First-principles data

HSE06 predicts that CsSiHS (space group P2$_1$/m, #11) has a theoretical smallest valence-to-conduction band separation at the same k-point of 1.93 eV. HSE06 predicts that potassium sulfide (K$_2$S) (space group Fm$\bar{3}$m, #225) has a theoretical smallest valence-to-conduction band separation at the same k-point of 3.50 eV. r2SCAN+rVV10 predicts that Rb6Ba3P4S16 (space group I-4c2) has a theoretical smallest valence-to-conduction band separation at the same k-point of 2.80 eV. HSE06 gives NaGeSbTe$_3$ (space group P3m1, #156) a theoretical smallest valence-to-conduction band separation at the same k-point of 1.36 eV. HSE06 gives Cs2Sn2O3 (space group Pmn21) a theoretical smallest valence-to-conduction band separation at the same k-point of 3.52 eV. HSE06 gives indium oxybromide (InOBr) (space group P4/nmm, #129) a theoretical smallest valence-to-conduction band separation at the same k-point of 2.19 eV. HSE06 gives sulvanite-type copper tantalum telluride a theoretical smallest valence-to-conduction band separation at the same k-point of 2.25 eV. HSE06+D3 predicts that CuIn$_2$Se$_3$I (space group Cm, #8) has a theoretical smallest valence-to-conduction band separation at the same k-point of 1.35 eV, a ρ$_{calc}$ of 5.69 g cm⁻³ and an energy relative to competing phases of 18 meV per atom. In the lab, SnS2 (P-3m1) shows a smallest direct gap of 2.88 eV (CdI2 type, single crystal, forbidden direct transitions, optical absorption). optB88-vdW predicts that 2H-tin disulfide has a theoretical smallest valence-to-conduction band separation at the same k-point of 1.46 eV. HSE06+D3 gives yttrium oxybromide (YOBr) (space group P4/nmm, #129) a theoretical smallest valence-to-conduction band separation at the same k-point of 5.60 eV, a ρ$_{calc}$ of 5.33 g cm⁻³ and an energy relative to competing phases of -102 meV per atom. r²SCAN predicts that FrGaF4 (space group I41/a) has a theoretical smallest valence-to-conduction band separation at the same k-point of 6.62 eV. r²SCAN predicts that Li$_7$AlTa$_2$O$_{10}$ (space group P$\bar{1}$, #2) has a theoretical smallest valence-to-conduction band separation at the same k-point of 5.35 eV. HSE06 gives RbSbF6 (space group R-3) a theoretical smallest valence-to-conduction band separation at the same k-point of 7.84 eV. r²SCAN gives layered antiperovskite Li$_7$O$_2$Br$_3$ (space group I4/mmm, #139) a theoretical smallest valence-to-conduction band separation at the same k-point of 5.61 eV. HSE06 gives YTiO$_3$I (space group C2/m, #12) a theoretical smallest valence-to-conduction band separation at the same k-point of 3.05 eV. HSE06 predicts that Na$_2$CdCl$_4$ (space group Pbam, #55) has a theoretical smallest valence-to-conduction band separation at the same k-point of 5.18 eV. r2SCAN+rVV10 gives SrAlH$_4$I (space group P$\bar{1}$, #2) a theoretical smallest valence-to-conduction band separation at the same k-point of 4.34 eV. HSE06 gives thallium orthosilicate (Tl$_4$SiO$_4$) (space group I$\bar{4}$, #82) a theoretical smallest valence-to-conduction band separation at the same k-point of 3.04 eV. HSE06 gives Ti$_2$IrCuSn$_2$ (space group I$\bar{4}$2d, #122) a theoretical smallest valence-to-conduction band separation at the same k-point of 0.70 eV. HSE06 predicts that ordered Y$_2$Ge$_{1.5}$Si$_{0.5}$O$_7$ (space group R$\bar{3}$m, #166) has a theoretical smallest valence-to-conduction band separation at the same k-point of 5.54 eV. HSE06 predicts that calcite-type indium borate has a theoretical smallest valence-to-conduction band separation at the same k-point of 5.19 eV. Experiment gives CsMgCl3 (P63/mmc) a band gap of 8.5 eV. HSE06 gives cesium magnesium chloride (CsMgCl$_3$) (space group P6$_3$/mmc, #194) a theoretical smallest valence-to-conduction band separation at the same k-point of 6.80 eV. HSE06 predicts that calcium polonide (CaPo) (space group F$\bar{4}$3m, #216) has a theoretical smallest valence-to-conduction band separation at the same k-point of 3.00 eV. HSE06+D3 gives Ba$_2$ScO$_3$I (space group P4/nmm, #129) a theoretical smallest valence-to-conduction band separation at the same k-point of 4.33 eV, a ρ$_{calc}$ of 5.78 g cm⁻³ and an energy relative to competing phases of -2 meV per atom. r2SCAN+U predicts that ordered W$_{0.5}$Mo$_{0.5}$O$_3$ (space group R3, #146) has a theoretical smallest valence-to-conduction band separation at the same k-point of 2.72 eV. HSE06 predicts that Cs2SiTeSe2 (space group C2/m) has a theoretical smallest valence-to-conduction band separation at the same k-point of 2.34 eV. r²SCAN predicts that RbBaBiF$_6$ (space group Cm, #8) has a theoretical smallest valence-to-conduction band separation at the same k-point of 5.86 eV. HSE06 predicts that AcCuSe$_2$ (space group P2$_1$/c, #14) has a theoretical smallest valence-to-conduction band separation at the same k-point of 1.91 eV. HSE06 gives Mg$_2$SiS$_4$ (space group Fd$\bar{3}$m, #227) a theoretical smallest valence-to-conduction band separation at the same k-point of 2.25 eV. HSE06+D3 predicts that HfCl2 (space group R-3m) has a theoretical smallest valence-to-conduction band separation at the same k-point of 2.28 eV, a ρ$_{calc}$ of 6.91 g cm⁻³ and an energy relative to competing phases of 4 meV per atom. Experimentally, CsYHgSe3 (Cmcm) has a band gap of 2.54 eV (single crystal, (001) face, single-crystal optical absorption). HSE06 predicts that CsYHgSe$_3$ (space group Cmcm, #63) has a theoretical smallest valence-to-conduction band separation at the same k-point of 2.36 eV. HSE06 predicts that CsDy(SO$_4$)$_2$ (space group P$\bar{3}$m1, #164) (remark: 4f levels left out) has a theoretical smallest valence-to-conduction band separation at the same k-point of 7.41 eV.